PET-OMat-S (machine-learned potential) gives FeCo6Pt [P4/mmm] an isotropic shear modulus μ (Hill approximation) of 86.76 GPa, a Young's modulus (Voigt–Reuss–Hill average) of 215.8 GPa, an elastic stiffness constant C11 of 206.4 GPa, an elastic stiffness constant C12 of 108.6 GPa, an elastic stiffness constant C13 of 106.1 GPa and an elastic stiffness constant C33 of 206.8 GPa. GGA-PBEsol gives tetragonal TeMoO6 [P4mm, No. 99] an isotropic shear modulus μ (Hill approximation) of 109.8 GPa, a Young's modulus (Voigt–Reuss–Hill average) of 273.9 GPa, an elastic stiffness constant C11 of 347.2 GPa, an elastic stiffness constant C12 of 203.2 GPa and an elastic stiffness constant C13 of 42.87 GPa. AM05 predicts that galena (PbS) [Fm-3m] has an isotropic shear modulus μ (Hill approximation) of 33.33 GPa, a Young's modulus (Voigt–Reuss–Hill average) of 84.22 GPa, an elastic stiffness constant C11 of 145.9 GPa, an elastic stiffness constant C12 of 16.07 GPa and an elastic stiffness constant C44 of 20.59 GPa. Experimentally, it has a shear modulus of 32.6 GPa (galena, 293 K), a Young's modulus of 84 GPa (cubic, polycrystal, 293 K, isotropic average from single-crystal data), a C11 of 127 GPa (rock salt, 300 K), a C12 of 29.8 GPa (galena, single crystal, 298 K) and a C44 of 23 GPa (300 K). GGA-PBE predicts that rocksalt thallium monoiodide (remark: doubtful) has an isotropic shear modulus μ (Hill approximation) of 6.06 GPa, a Young's modulus (Voigt–Reuss–Hill average) of 15.92 GPa, an elastic stiffness constant C11 of 33.52 GPa, an elastic stiffness constant C12 of 4.67 GPa, an elastic stiffness constant C44 of 3.08 GPa and a VRH Poisson's ratio of 0.314.